| Crystal | Space group | Case | experiment | Functional | Vacuum work function [eV] |
|---|---|---|---|---|---|
| PtTe | R-3m | (0001) slab | - | r2SCAN+D4 | 4.72 |
| In2SbTe | P4/mmm | (111) surface | - | r2SCAN+rVV10 | 4.51 |
| Mg5Sc4Ho | P4/mmm | (110) slab | - | r²SCAN | 3.75 |
| Bi2Pb2Ba | I4/mmm | (107) slab | - | r2SCAN+rVV10 | 3.64 |
| Ag4Sr2Ba | Immm | (112) slab | - | r²SCAN | 2.75 |
| Hf5O2 | C2/c | (20-1) slab | - | r²SCAN | 4.27 |
| Ti4MoRe5 | P4/mmm | (111) surface | - | r²SCAN | 4.52 |
| RhYGe2 | Immm | (103) slab | - | r²SCAN | 4.02 |
| W2OsB2 | Pnnm | (210) surface | - | r²SCAN | 5.01 |
| Sn4InAg3Ba2 | P-4m2 | (112) slab | - | r²SCAN | 3.74 |
| face-centered cubic Pd | - | (111) slab | work function 5.68 eV (single crystal, (111) face, photoelectron threshold yield in ultrahigh vacuum) | GGA-PBEsol | 5.37 |
| TaDyN2 | Pnma | (012) slab | - | r²SCAN | 2.80 |
| GaFe10B3 | Fm-3m | (111) slab | - | r²SCAN | 4.05 |
| W4Ti | C2/m | (001) slab | - | r²SCAN | 3.91 |
| AgY2Te | R-3m | (10-17) slab | - | r²SCAN | 3.81 |
| Co2GeAs | P2_1/c | (010) slab, non-spin-polarized | - | r²SCAN | 4.75 |